1. Pd3Ti (I4/mmm): PBEsol mean atomic volume 14 Å³/atom; vs experiment: Pd3Ti (Pm-3m): volume = 13.94 Å³/atom (diffraction)
2. CaSnN2 (P63/mmc): r²SCAN ε_elec from r2SCAN 6.63
3. antifluorite magnesium silicide: PBEsol, harmonic lowest Γ-point optical phonon frequency (PBEsol, negative if imaginary) 259 cm^-1, GGA-PBEsol frequency of the top Gamma-point phonon excluding the LO shift 281 cm^-1, lowest cell-doubling zone-boundary phonon frequency from PBEsol (imaginary frequencies given as negative) 116 cm^-1, most negative imaginary-mode wavenumber calculated with the PBEsol functional (0 if none) 0 cm^-1, PBEsol highest phonon frequency ω_max 345 cm^-1, average phonon frequency (PBEsol) 224 cm^-1; vs experiment: highest zone-centre phonon = 267 cm⁻¹ (at 300 K)
4. YRbI3 (P6322): r2SCAN+rVV10 mean atomic volume 47 Å³/atom
5. NbNaTeS (P21/m): r²SCAN crystallographic density D_x 5.21 g/cm³, atomization energy per atom 4.27 eV per atom, total density of states (TDOS) at E_F 0.217 per eV per atom
6. Rb2SCl6 (Fm-3m), gap: G0W0: the Bethe-Salpeter equation (on r2SCAN's bands, from G0W0's gap) calculated E_opt (lowest bright exciton, QP gap from G0W0) 3.28 eV
7. Mg4CaO5 (R-3m): a calculation of effective masses (r2SCAN on HSE06's structure, without spin-orbit coupling) mean hole effective mass m_h* 1.78 m_0, electron DOS mass 3.65 m_0, minimum directional electron effective mass 0.70 m_0, vertical energy gap from the conduction band edge to the next band up 3.91 eV, hole density-of-states effective mass 1.90 m_0, minimum eigenvalue of the hole effective-mass tensor 0.98 m_0
8. matlockite-type strontium fluorochloride: r²SCAN ΔE_f -3.6 eV per atom
9. Li2CdSiS4 (Pmn21): r²SCAN hydrostatic piezoelectric strain constant 0.8 pC/N, minimum principal piezoelectric strain coefficient for a field along the polar axis -5.5 pC/N, max. piezoelectric shear coefficient d_shear 11.6 pC/N, highest piezoelectric coupling k² for thickness-shear vibration 4.3 %
10. Sr3Pb5TeBr14 (Pm): HSE06+D3 ΔE_f -1.5 eV per atom
11. AgZn2GaTe4 (I-42m): DD-r2SCANH with spin-orbit coupling minimum direct energy gap less the fundamental gap with the dielectric-dependent hybrid DD-r²SCANH 0.00 eV
12. Ga2CaAs2 (P63/mmc): HSE06 calculated band gap E_g 0.5 eV